compound & symmetry & system & method & formation enthalpy [eV atom⁻¹] & measured \\
\hline
LaB4N5 & Pmn21 & - & r2SCAN+rVV10 & -1.4 & - \\
scotlandite (lead(II) sulfite) & - & - & r²SCAN & -1.4 & PbSO3 (phase not stated): formation enthalpy -669.9 kJ/mol (298 K) \\
monoclinic Ce(NH$_2$)N & P2$_1$ & nonmagnetic calculation & r2SCAN+rVV10 & -0.9 & - \\
monoclinic Zr$_2$TeO$_6$ & C2/c & - & r2SCAN+rVV10 & -2.7 & - \\
hexagonal Ni$_2$AsTe$_2$ & P6$_3$mc & - & r²SCAN & -0.2 & - \\
monoclinic Nb$_4$Ni$_3$Si$_4$ & Pm & - & r²SCAN & -0.6 & - \\
chalcopyrite-type zinc silicon phosphide & - & - & r2SCAN+rVV10 & -0.4 & formation enthalpy -123.9 kJ/mol \\
orthorhombic PtIn & Immm & - & r²SCAN & -0.6 & - \\
hexagonal AcAlO$_3$ & P6$_3$/mmc & - & r²SCAN & -3.6 & - \\
LaRuSi & P4/nmm & - & r2SCAN+rVV10 & -0.8 & - \\
Pa3O4N2Br & R3m & no spin & PBE & -2.8 & - \\
L12 Cu3Au & Pm-3m & - & PBE & 0.0 & formation enthalpy -28.45 kJ/mol (quoted from Orr) \\
CsCdPO4 & I-4 & - & r2SCAN+rVV10 & -2.2 & - \\
chalcopyrite CuAlSe2 & I-42d & - & r2SCAN+rVV10 & -0.7 & - \\
La3Rh4Cu4 & Immm & - & r²SCAN & -0.4 & - \\
monoclinic BaPt(SeO$_3$)$_2$ & C2/m & - & r²SCAN & -1.4 & - \\
tetragonal niobium(V) oxychloride (NbOCl$_3$) & P$\bar{4}$2$_1$m & - & r2SCAN+rVV10 & -2.0 & NbOCl3 (P42/mnm): formation enthalpy -879.5 kJ/mol, or -1.823 eV/atom (298 K) \\
rhombohedral KLa$_2$Pa$_2$As$_5$ & R$\bar{3}$m & - & PBE & -1.2 & - \\
c-boron arsenide & - & - & r²SCAN & -0.1 & - \\
hexagonal MgIn$_2$Ga$_2$O$_7$ & P6$_3$mc & - & r²SCAN & -2.1 & - \\
monoclinic lithium bismuthate (LiBiO$_3$) & C2/m & - & r2SCAN+rVV10 & -1.3 & - \\
tetragonal WReGa & P4/nmm & - & r²SCAN & -0.1 & - \\
TbCo2Ge2 & I4/mmm & - & LDA & -0.7 & - \\
triclinic Nb$_2$Al$_2$Si$_2$H & P1 & - & r²SCAN & -0.3 & - \\